Simulation summary

MoFe2B4 [Immm], (001)-oriented surface, 12.5 Å film
functional: PBEsol
net magnetization: 0.32 μB/atom

SnSi2Ge3 [Cm], substitutional antimony impurity at the germanium site (Sb(Ge)) (next to 2 Si and 2 Sn), under +2.4% of biaxial strain in the (001) plane, 1 in 15
functional: PBE
a: 7.119 Å
unit cell dimension b: 12.58 Å
lattice parameter c: 4.194 Å
doped-site bond distance d_avg, averaged over the 4 nearest neighbours: 2.731 Å
relative change in volume per atom: 0.787 %

Na3ClI2 [P-3m1], (11-20)-oriented surface, 6.6 Å film
functional: BLYP
VBM depth below vacuum: 5.09 eV

RuAl2 [Fddd]
functional: PBE
a: 4.738 Å
unit cell dimension b: 8.053 Å
lattice parameter c: 8.835 Å
measured: a = 8.011, b = 4.716, c = 8.788 Å (orthorhombic TiSi2 type, ceramic, powder XRD, on the paper's own axes)

wurtzite GaN [P63mc], P substituting for N, 1 in 18
functional: PBEsol
a: 3.215 Å
lattice parameter c: 5.248 Å
doped-site bond distance d_avg, averaged over the 4 nearest neighbours: 2.207 Å
relative change in volume per atom: 3.402 %

TaMoS3Se [P3m1], neutral Ta vacancy, 24-atom cell
functional: PBE+D3(BJ)
density of states within about 0.4 eV of the Fermi energy: 0.203 states/eV per atom

Rb2NaAgTi2O6 [C2]
functional: HSE03
calculated band gap: 3.78 eV

TiHfO4 [Pmma], neutral hafnium-site vacancy (V(Hf)), 24-atom cell
functional: PBE
mean outward NN displacement Δr around the defect: -0.072 Å
max. displacement of host atoms: 1.513 Å

TiVO4 [I-4m2], (100)-oriented surface, 3.8 Å film
functional: PBE
avg. NN distance r_NN: 1.818 Å
geometric slab thickness excluding atomic radii: 2.264 Å
shortest nearest-neighbor distance: 1.722 Å

In3P2As [P3m1], (11-20)-oriented surface, 4.2 Å film
functional: HSE06@PBE
electron affinity χ: 3.33 eV

CSi5 [Amm2]
functional: PBE
formation energy from the elements: 0.28 eV/atom

InGaScAlO6 [Cm]
functional: SCAN
remark: doubtful: it includes the strain energy of another functional's geometry
alloy formation enthalpy from the Cm parent compounds InGaAl2O6 and InGaSc2O6: 5.250 meV/atom

InB2N3 [P3m1], substitutional zinc impurity at the indium site (Zn(In)) (site 2 of 2), 1 in 8
functional: PBEsol
a: 2.818 Å
lattice parameter c: 14.77 Å
doped-site bond distance d_avg, averaged over the 4 nearest neighbours: 1.961 Å
relative change in volume per atom: -2.207 %

SnSi5 [Imm2], (010)-oriented surface, 17.8 Å film, hydrogen-capped
functional: LDA
VBM depth below vacuum: 4.32 eV

MnZnS2 [P4/mmm]
functional: r2SCAN
density of states within about 0.4 eV of the Fermi energy: 0.189 states/eV per atom
electron spin polarization in an energy window around E_F: 19.30 %
largest local magnetic moment (spin contribution): 4.133 μ_B

In6SbP3As2 [P3m1]
functional: PBE
density: 5.013 g cm⁻³
avg. NN distance r_NN: 2.627 Å
a: 4.343 Å
lattice parameter c: 21.36 Å
mean P–neighbor distance (4 nearest neighbors): 2.619 Å
mean Sb–neighbor distance (4 nearest neighbors): 2.794 Å

SrZn13 [Fm-3c], substitutional magnesium impurity at the zinc site (Mg(Zn)) (12-fold site), 1 in 26
functional: PBEsol
density of states within about 0.4 eV of the Fermi energy: 0.163 states/eV per atom

ZrTi3Re8 [P3m1]
functional: PBEsol
bulk modulus B: 275 GPa

gray arsenic, neutral single vacancy (V(As)), 32-atom cell, from the pure elements
functional: LDA
remark: doubtful: it includes the strain energy of another functional's geometry
energy of formation: 1.73 eV

SnGeSb2Te5 [Cm], neutral tellurium self-interstitial (Te(i)), 36-atom cell, from the pure elements
functional: PBE
remark: doubtful: it includes the strain energy of another functional's geometry
energy of formation: 0.96 eV

CuInTe2 (copper indium telluride) [I-42d], (110)-oriented surface, 6.5 Å film
functional: PBEsol
remark: doubtful: it includes the strain energy of another functional's geometry
surface energy per unit area: 0.42 J/m²

zincblende silicon carbide
functional: r2SCAN
max. Γ phonon freq. (computed cell): 825.4 cm⁻¹
alloy formation energy referenced to the Fd-3m phases of silicon and carbon: -322.0 meV/atom

HfWC, (11-20)-oriented film, about 8 Å thick, with Zr for the outermost Hf
functional: rev-vdW-DF2
density of states within about 0.2 eV of the Fermi energy: 0.711 states/eV per atom

WSTe [R3m], free-standing 2D crystal, 2 layers
functional: r2SCAN
remark: doubtful
VBM depth below vacuum: 3.07 eV